Computed values

PBE gives the (010) surface of orthorhombic Ag2O3 in Fdd2 (thickness t = 6.5 Å) a calculated energy gap of 0.15 eV. PBE0@PBE gives an atomically thin sheet of orthorhombic GeSe2Sn in Pmc21 (1-layer) a calculated energy gap of 2.01 eV. HSE06@PBE gives the (010) surface of orthorhombic AlGaP3Tl in Imm2 (thickness t = 6.0 Å) a calculated energy gap of 0.97 eV. HSEsol predicts that the (010) surface of monoclinic AlGa3N4 in Cm (thickness t = 6.3 Å) has a calculated energy gap of 3.31 eV. As measured, Al0.25Ga0.75N (alloy, amorphous) has an optical gap of 4.1 eV (film, from transmission cutoff near 300 nm, UV-visible transmission). HSE06@PBE gives chalcopyrite P2SnZn a calculated energy gap of 1.68 eV. In experiments on it, the band gap is 1.66 eV (298 K, direct). PBE predicts that the (110) surface of FLi (thickness t = 4.3 Å) has a calculated energy gap of 5.67 eV. Experimentally, bulk FLi (Fm-3m) has a band gap of 13.6 eV (direct, at zone centre). HSE06@PBE gives a sheet of α-GeSe in Pnma (1 layer) a calculated energy gap of 1.61 eV. Measurements on GeSe (Pnma) find a band gap of 1.26 eV (nanostructure, 4 layers, diffuse reflectance). HSE06@PBE gives the (001) surface of monoclinic GeSi3 in C2/m (6.7 Å thick hydrogen-passivated film) a calculated energy gap of 2.45 eV. GW (G0W0 from PBE) gives monoclinic AlAs2In in Cm a calculated energy gap of 1.26 eV. PBE gives the (11-20) surface of rhombohedral Al5As2P3 in R3m (thickness t = 5.9 Å) a calculated energy gap of 0.38 eV. r2SCAN predicts that the (010) surface of orthorhombic Al2GaP3 in Imm2 (thickness t = 17.5 Å) has a calculated energy gap of 1.50 eV. HSE06@PBE gives the (110) surface of rock-salt ILi (thickness t = 10.6 Å) a calculated energy gap of 4.47 eV. Experiment gives bulk ILi (Fm-3m) an optical gap of 5.94 eV (lowest exciton peak). GW (G0W0 from PBE) predicts that monoclinic Ge2SSe2Sn2Te in Pm has a calculated energy gap of 0.71 eV. PBEsol gives monoclinic HfKO6ScSn in Pm a calculated energy gap of 2.47 eV. LDA (VWN) gives an atomically thin sheet of CdI2-type HfS2 (2 monolayers) a calculated energy gap of 0.95 eV. Measurements on bulk HfS2 (P-3m1) find a band gap of 1.96 eV. PBE predicts that rhombohedral AlInO3 in R3c has a calculated energy gap of 2.28 eV. LDA gives an atomically thin sheet of monoclinic BiGe2Sb3Te8 in Pm (1-layer) a calculated energy gap of 0.29 eV. PBEsol predicts that a (0001)-oriented film of Si2W (ca. 9 Å thick, outermost tungsten exchanged for molybdenum) has a calculated energy gap of 0.00 eV. HSE06 gives the (11-20) surface of trigonal InO3Sc in P3m1 (thickness t = 6.7 Å) a calculated energy gap of 3.28 eV. LDA gives the (010) surface of monoclinic SeSn3Te2 in C2/m (thickness t = 13.1 Å) a calculated energy gap of 0.39 eV. HSE06@PBE gives monoclinic NbO4Y in P2/c a calculated energy gap of 5.39 eV. In experiments on NbO4Y (C2/c), the band gap is 4.1 eV. LDA predicts that monoclinic BiNbS2Se2 in Pm (remark: doubtful: the gap is so narrow that the bands may be crossed or inverted) has a calculated energy gap of 0.09 eV. PBEsol gives the (10-10) surface of hexagonal HfO4Si in P63mc (thickness t = 5.1 Å) a calculated energy gap of 4.64 eV. When bulk HfO4Si (amorphous) is measured, the band gap is 6.0 eV. PBE gives the (100) surface of tetragonal LaPd2Sb2 in P4/nmm (thickness t = 9.2 Å) a calculated energy gap of 0.00 eV. In the lab, bulk LaPd2Sb2 (P4/nmm) shows a band gap of 0 eV (a metal, no gap). PBE0@PBE gives the (001) surface of AlPO4 in P21 (4.5 Å film) a calculated energy gap of 8.15 eV. Measurements on bulk AlPO4 (phase not stated) find an optical gap of 8.1 eV. optB88-vdW gives the (111) surface of bcc Fe in Im-3m (thickness t = 4.8 Å) a calculated energy gap of 0.00 eV. In experiments on bulk Fe (Im-3m), the band gap is 0 eV (a metal, no gap). optB88-vdW predicts that zinc-blende GaN has a calculated energy gap of 1.56 eV. Experimentally, it has a band gap of 3.3 eV (zincblende, 0 K). HSE06 predicts that the (11-20) surface of rhombohedral Be4CdS3Se2 in R3m (thickness t = 5.4 Å) has a calculated energy gap of 3.40 eV. HSE06@PBE predicts that an atomically thin sheet of rhombohedral BiSbSeTe2 in R3m (1-layer) has a calculated energy gap of 1.44 eV. rev-vdW-DF2 gives HfO2 in Pca21 a calculated energy gap of 4.27 eV. In the lab, HfO2 (amorphous) shows a band gap of 5.7 eV (electron energy loss spectroscopy). HSE06@PBE predicts that the (001) surface of diamond cubic Si in Fd-3m (8.2 Å film, hydrogen-capped) has a calculated energy gap of 2.14 eV. Measurements on bulk Si (crystalline, Fd-3m) find a band gap of 1.1 eV. LDA gives an atomically thin sheet of monoclinic Br6CdNi2 in C2/m (2 monolayers) a calculated energy gap of 0.58 eV.